Computed values

## Si₂GeP₄ (#11), +1.5% strain applied along the [001] axis
DFT-r2SCAN results
remark: doubtful: the gap is so narrow that the bands may be crossed or inverted
theoretical energy band gap: 0.07 eV

## YNbO4 (Cmmm), at 12 GPa
HSE06@PBE results
theoretical energy band gap: 4.42 eV
observed: YNbO4 (C2/c) at ambient pressure: band gap 4.1 eV

## K₂MgHfO₄ (#12), +2% strain applied along the [001] axis
revPBE results
theoretical energy band gap: 3.97 eV

## ordered Zr₀.₅Ti₀.₅O₂ (#51), (001) plane strained biaxially by -4.5%, remaining dimensions unchanged
AM05 results
theoretical energy band gap: 2.29 eV
observed: unstrained Zr0.5Ti0.5O2 (alloy, Pbcn): band gap 3.65 eV (diffuse reflectance at room temperature)

## WMoS₃Se (#156)
WC results
theoretical energy band gap: 0.71 eV

## SiO₂ (#70)
DFT-r2SCAN results
theoretical energy band gap: 6.32 eV
observed: SiO2 (phase not stated): band gap 9.0 eV (300 K)

## Pb₂CoZnS₄ (#123), under 3 GPa
HSEsol results
theoretical energy band gap: 0.00 eV

## ordered In₀.₅Al₀.₅P (#156)
PBE0@PBE results
theoretical energy band gap: 2.81 eV
observed: In0.5Al0.5P (alloy, F-43m): smallest direct gap 2.69 eV (film, 5 K)

## Pb4Al2TaNbO12 (I4/mmm), on the lattice of Ba4Al2TaNbO12
r2SCAN+rVV10 results
theoretical energy band gap: 1.65 eV

## ordered Ga₀.₅Al₀.₅N (#216)
HSE06@PBE results
theoretical energy band gap: 3.84 eV

## NaAgCl₂ (#164), (0001) plane strained biaxially by -2.25%, remaining dimensions unchanged
HSE06@PBE results
theoretical energy band gap: 3.15 eV

## Sn₂Mo₂S₇Se (#156)
PBE+D3(BJ) results
theoretical energy band gap: 0.00 eV

## ordered GaP₀.₅As₀.₅ (#115), -0.5% (100) biaxial strain
HSE06@PBE results
theoretical energy band gap: 1.99 eV
observed: unstrained GaP0.5As0.5 (alloy, F-43m): band gap 2.0 eV (300 K)

## Pb₂HfTiO₆ (#225)
DFT-r2SCAN results
theoretical energy band gap: 2.82 eV

## Y₂O₂Se (#164), +2% strain applied along the [0001] axis
HSE06@PBE results
theoretical energy band gap: 3.04 eV

## Lu₂InGaSe₆ (#187), under 3 GPa
WC results
theoretical energy band gap: 0.00 eV

## Li2HfMoO6 (R3), -1.5% uniaxial strain along [0001], other dimensions held
HSE06@PBE results
theoretical energy band gap: 4.40 eV

## Sn2Ge3Si3 (Cm), +2.4% uniaxial strain along [100]
DFT-PBEsol results
theoretical energy band gap: 0.00 eV

## Ga₂LuAlO₆ (#146)
DFT-PBE results
theoretical energy band gap: 3.27 eV

## In₂GaSb₃ (#119)
PBE+D3 results
theoretical energy band gap: 0.00 eV

## ordered CoGe₀.₅Si₀.₅ (#4)
WC results
theoretical energy band gap: 0.00 eV

## BaTi2HfO6 (P4/mmm), at 8 GPa
DFT-PBEsol results
theoretical energy band gap: 0.00 eV

## Sc2GeSiO7 (Cm), +2.4% biaxial strain in the (010) plane
GW (G0W0 from PBE) results
theoretical energy band gap: 6.80 eV

## Al₂NP (#156), under 10 GPa
DFT (LDA) results
theoretical energy band gap: 0.00 eV

## ZrMoO4 (P21), +1.5% uniaxial strain along [001]
r2SCAN+rVV10 results
theoretical energy band gap: 0.00 eV

## MgSnO₂ (#74)
PBE+D3(BJ) results
theoretical energy band gap: 1.63 eV

## Sn (#129)
DFT-r2SCAN results
remark: doubtful
theoretical energy band gap: 0.00 eV
observed: Sn (α (gray tin), Fd-3m): band gap 0.0 eV (zero-gap)

## AlBiO₄ (#152)
HSE06@PBE results
theoretical energy band gap: 2.79 eV

## ordered Nb₀.₂₅Ta₀.₇₅ (#65)
DFT (LDA) results
theoretical energy band gap: 0.00 eV

## AlBN2 (P-6m2)
DFT-HSE06 results
theoretical energy band gap: 3.56 eV

## ZrTi₂N₃ (#164), P3m1 ordering, 17% unlike pairs
optB86b-vdW results
theoretical energy band gap: 0.00 eV

## ordered MgS₀.₅Se₀.₅ (#156)
DFT-HSE06 results
theoretical energy band gap: 3.76 eV